Computed values

PdSi (C2/m) | PBEsol | bulk modulus B: 166 GPa
monoclinic Pb3Be3S2Se4 (Cm), [010] axis strained uniaxially by -0.75% | TASK (remark: doubtful) | me*: 1.06 m_e
trigonal RbZnInCl6 (P312), lattice parameters set to CsZnInCl6 values | SevenNet-0 (machine-learned potential) | elastic constant C44: 3.76 GPa | isotropic Poisson ratio (VRH): 0.330 | polycrystalline longitudinal sound velocity: 2.810 km/s | vt (polycrystal): 1.415 km/s | Debye temperature ΘD from the average sound velocity: 147.8 K
monoclinic Ba2SnIn (Cm) | r²SCAN | cell volume per atom: 47.2 Å3/atom
WMo (Cmm2), +1% biaxial strain in the (001) plane | PET-OMat-S (machine-learned potential) | cell volume per atom: 16.2 Å3/atom
rhombohedral GeSi8C (R3m), lattice parameters set to SnSi8C values | PBEsol | bulk modulus B: 79 GPa
C6H10Se6 (C2), at 6 GPa | evGW0@PBEsol | calculated energy gap: 2.01 eV
hexagonal CaAgAs (P63mc) | SevenNet-l3i5 (machine-learned potential) | cell volume per atom: 22.6 Å3/atom; vs lab value: CaAgAs (P-62m): volume 21.32 Å³/atom (diffraction)
monoclinic TaNb3As2P2 (C2), +1.5% (001) biaxial strain | PBEsol | cell volume per atom: 16.7 Å3/atom
cubic carbon dioxide (Pa-3), [110] axis strained uniaxially by +3% | DSH | calculated smallest direct gap: 12.31 eV
hexagonal Ti4PbSiN2 (P-6m2) | PBEsol | formation energy from the elements: -1.18 eV atom⁻¹
Ti2Ta2Nb2C3 (C2/m), +0.75% biaxial strain in the (001) plane | SevenNet-0 (machine-learned potential) | cell volume per atom: 14.0 Å3/atom
tetragonal Al5SiS4 (I4/m), P = 4 GPa | PET-MAD-S 1.6 (machine-learned potential) | cell volume per atom: 16.0 Å3/atom
MnRhCoGe (F-43m) | v2-sregTM | average DOS within approximately ±0.2 eV of the Fermi level: 0.256 states/eV per atom | Fermi-surface average of vF: 6.387 10⁵ m/s | spin polarization near the Fermi level: 95.15 % | maximum local spin moment: 3.351 μ_B
cubic WRhCoCu (F-43m), lattice parameters set to NbRhCoCu values | PBEsol | average DOS within approximately ±0.2 eV of the Fermi level: 0.861 states/eV per atom | Fermi-surface average of vF: 2.013 10⁵ m/s | spin polarization near the Fermi level: 30.60 % | elastic constant C11: 169.4 GPa | elastic constant C12: 244.0 GPa | elastic constant C44: 105.5 GPa
orthorhombic MnPt4Cd3 (Pmmm) | PBEsol | bulk modulus B: 173 GPa
orthorhombic Freon 12 (Fdd2), P = 4 GPa | rev-vdW-DF2 | me*: 2.21 m_e
orthorhombic SrCo2Ga5 (Immm) | HSE12s | calculated energy gap: 0.00 eV
CdSiSbAs (I212121) | PBEsol | cell volume per atom: 26.7 Å3/atom
tetragonal BeMnTe2 (I-42d) | PBEsol (remark: not the ground state) | formation energy from the elements: -0.10 eV atom⁻¹
tetragonal Cr2NiAu (P4/mmm), [110] axis strained uniaxially by +1.2% | PBEsol+DMFT | long-time d-shell moment in the paramagnet (maximum over sites): 3.460 μ_B | maximum short-time (τ = 0) d-shell moment: 3.723 μ_B
monoclinic MoPdS4 (P21/c) | SevenNet-0 (machine-learned potential) (remark: without LO-TO splitting) | highest phonon wavenumber at q = 0 (without LO–TO splitting): 356 cm-1
rhombohedral Pt2Cu3Ga2 (R3m), under uniaxial strain of +3% in the [0001] direction, other dimensions fixed | PBEsol | average DOS within approximately ±0.2 eV of the Fermi level: 0.419 states/eV per atom | energy difference ΔE with respect to the unstrained lattice: 9.782 meV per atom | uniaxial normal stress (compression negative): 7.490 GPa
trigonal WZr2S2Se4 (P3m1) | MS1 (remark: doubtful: it includes the strain energy of another functional's geometry) | formation energy from the elements: -0.93 eV atom⁻¹
rhombohedral Ge3Si6C5 (R3m), P = 3 GPa | r2SCAN+rVV10 | lattice constant a: 2.907 Å | unit-cell parameter c: 71.91 Å | density: 4.227 g/cm³ | avg. NN distance rNN: 1.974 Å | shortest C–X distance (X in the first shell): 1.511 Å | longest C–neighbour distance in the first coordination sphere: 1.931 Å
hexagonal In2CN2O2 (P63/mmc) | GAM | G_VRH: 11.10 GPa | E_Hill: 32.28 GPa | elastic constant C11: 134.3 GPa | elastic constant C12: 126.5 GPa | elastic constant C13: 92.04 GPa
orthorhombic LaY2RhPd2In3 (Amm2) | MACE-MPA-0 (machine-learned potential) | cell volume per atom: 22.9 Å3/atom
tetragonal SnPtS4 (P-4m2) | r²SCAN | orientationally averaged effective hole mass (harmonic average): 0.984 m_e | total energy with respect to the Imma-ordered phase: -4.379 meV per atom
Ge5Se7 (C2/m), on the lattice of Sn5Se7 | PBEsol | avg. NN distance rNN: 2.555 Å | average distance from the Ge site to its first coordination shell: 2.907 Å
MgCN2 (R-3m), -3% uniaxial strain along [0001], other dimensions held | B3LYP | calculated smallest direct gap: 6.239 eV
cubic Pb2CoPO6 (Fm-3m) | r²SCAN | cell volume per atom: 10.9 Å3/atom
orthorhombic Ba2HfOS3 (Immm) | r²SCAN | cell volume per atom: 24.1 Å3/atom